compound, symmetry, theory, result, expt.
L12 Cu3Pt, -, DFT (r2SCAN), ΔH_f -0.16 eV/atom, "formation enthalpy -43.19 kJ/mol, or -0.1119 eV/atom (powder, direct synthesis calorimetry)"
HgZn2Cl6, P1, r²SCAN+rVV10, mass per unit volume 3.81 g/cm^3; decomposition energy (negative if stable) 33 meV atom⁻¹; cohesive energy per atom 2.53 eV/atom, -
Cs2F6NaNi, C2/m, r²SCAN+U, average volume per atom 16.6 Å³ per atom, -
KCN, P63mc, DFT (r2SCAN), average volume per atom 30.9 Å³ per atom, -
LaOs2Si2, I4/mmm, DFT (r2SCAN), mass per unit volume 10.50 g/cm^3; cohesive energy per atom 6.38 eV/atom; Fermi-level density of states 0.52 per eV per atom, -
LaMgAg2, R-3m, DFT (r2SCAN), mass per unit volume 6.55 g/cm^3; cohesive energy per atom 3.12 eV/atom; Fermi-level density of states 0.801 per eV per atom, -
orthorhombic perovskite EuNbO3, -, DFT (r2SCAN), mass per unit volume 7.51 g/cm^3; decomposition energy (negative if stable) 22 meV atom⁻¹; cohesive energy per atom 6.49 eV/atom; Fermi-level density of states 0.33 per eV per atom, -
O4PRbZn, P2_1, DFT (r2SCAN), ΔH_f -2.31 eV/atom, -
CuFeCl4, P-42c, r²SCAN+U, average volume per atom 24.8 Å³ per atom, -
Pb2Pt, I4/mcm, r²SCAN+rVV10, net spin moment 0.00 μB/atom, -
antiperovskite OPbYb3, -, r²SCAN+rVV10, K_0 70 GPa, -
BaN8OSi6, Imm2, DFT (r2SCAN), clamped-ion permittivity ε_∞ computed with the r2SCAN functional 3.97, -